1. ordered MgGeAs$_{1.5}$P$_{0.5}$ (space group C2): r2SCAN bulk modulus 63 GPa
2. Cs$_2$P$_2$S$_5$O (space group Imm2): r²SCAN+D3(BJ) calculated E$_{gap}$ 2.98 eV
3. MnV2S6 (space group C2/m): LDA net magnetic moment μ 0.10 Bohr magnetons per atom
4. cobalt aluminum silicide (Co$_2$AlSi$_2$) (space group P-3m1), +2% (0001) biaxial strain: HSE06 lowest optical-branch frequency at the BZ center (negative for an imaginary mode) 208.4 cm-1
5. beryllium telluride (BeTe) (space group F-43m), -1.5% uniaxial strain parallel to [110]: PET-OMat-S (machine-learned potential) strain energy E$_s$ 1.787 meV/atom, uniaxial stress (+ tensile, − compressive) -1.634 GPa
6. copper sulfide (CuS) (space group Pmmn): HSE06+D3(BJ) lowest optical-branch frequency at the BZ center (negative for an imaginary mode) 140.8 cm-1
7. HfTl$_2$Br$_2$I$_4$ (space group C2/m): TM E$_f$ -1.15 eV atom⁻¹
8. L10 PdNi (space group P4/mmm): OFR2 electronic DOS in a window of about ±0.2 eV centered on the Fermi energy 1.437 states/eV per atom, ⟨v$_F$⟩ 2.955 10⁵ m/s, spin polarization ratio near the Fermi energy -76.29 %, largest local spin magnetic moment μ$_{spin}$ 0.822 Bohr magnetons
9. ordered Ga$_{1.75}$Al$_{0.25}$NP (space group P3m1): r2SCAN cell parameter a 3.513 Å, c lattice constant 23.11 Å, theoretical density 4.673 g/cm^3, mean nearest-neighbour (NN) spacing 2.081 Å
10. ordered PbS$_{0.2}$Se$_{0.4}$Te$_{0.4}$ (space group I4mm): PET-OMAD-S (machine-learned potential) atomic volume 30.1 Å3/atom
11. Ba$_3$P$_2$O$_2$Se$_6$ (space group P-3m1), (0001)-plane biaxial strain: +1.5%, cell clamped out of plane: r2SCAN mean nearest-neighbour (NN) spacing 2.141 Å, shortest O–X distance (X in the first shell) 1.514 Å, maximum first-shell bond length around oxygen 1.514 Å
12. paramontroseite VO$_2$ (space group Pnma), -1.2% (010) biaxial strain: r2SCAN cell parameter a 9.174 Å, lattice parameter b 2.841 Å, c lattice constant 4.750 Å, theoretical density 4.450 g/cm^3, mean nearest-neighbour (NN) spacing 1.837 Å, shortest O–X distance (X in the first shell) 1.823 Å; vs experiment: VO2 (Pnma): a = 9.39, b = 2.93, c = 4.89 Å (diffraction, on the paper's own axes); unstrained VO2 (paramontroseite, orthorhombic, Pnma): density = 4 g/cm³
13. Hf-Ta-In compound HfTaIn$_4$ (space group P4/mmm), +1% (001) biaxial strain: HSE06 electronic DOS in a window of about ±0.2 eV centered on the Fermi energy 0.414 states/eV per atom, strain energy E$_s$ 2.488 meV/atom, direction-averaged in-plane stress σ$_{ip}$ (positive for tension) 1.597 GPa
14. WSr$_2$CO$_6$ (space group P-1): HSE06 bulk modulus 140 GPa
15. BeHgS2 (space group Pmc21): HSE06 theoretical density 5.889 g/cm^3, mean nearest-neighbour (NN) spacing 2.221 Å, cell parameter a 3.689 Å, lattice parameter b 6.688 Å, c lattice constant 6.257 Å, Hg-site bond length averaged over the 4 nearest neighbours 2.541 Å
16. barium strontium vanadium oxide (Ba$_2$SrV$_2$O$_8$) (space group R-3m): r²SCAN+D3(BJ) (remark: doubtful: it includes the strain energy of another functional's geometry) E$_f$ -3.15 eV atom⁻¹
17. PbGe$_2$S$_6$ (space group Fdd2): r2SCAN lowest optical-branch frequency at the BZ center (negative for an imaginary mode) 32.83 cm-1, static refractive index n(0) averaged over directions 2.354
18. Al$_5$C$_3$N (space group P6$_3$mc), (10-10)-plane biaxial strain: +3%, cell clamped out of plane: PBEsol calculated smallest direct gap 1.439 eV
19. Rb$_2$P$_3$N$_3$ (space group Fmmm): r2SCAN (remark: doubtful) direction-averaged optical dielectric constant 5.168, static refractive index n(0) averaged over directions 2.273
20. Nb4Mo (space group I4/m): PBEsol bulk modulus 198 GPa
21. TiZr$_2$S$_5$Se (space group Cm): rVV10 calculated smallest direct gap 0.504 eV
22. C15 Cr$_2$Ti: HSEsol lowest optical-branch frequency at the BZ center (negative for an imaginary mode) 248.8 cm-1
23. TaRhPtZn (space group I-4m2): PET-OMat-S (machine-learned potential) elastic constant C$_{44}$ 90.05 GPa, Poisson's ratio ν$_H$ in the Hill approximation 0.340
24. Fe2NiSi (space group F-43m): r²SCAN+rVV10 net magnetic moment μ 1.34 Bohr magnetons per atom; vs experiment: saturation moment per atom = 1.025 μB (inverse Heusler, Hg2CuTi type, SQUID magnetometry)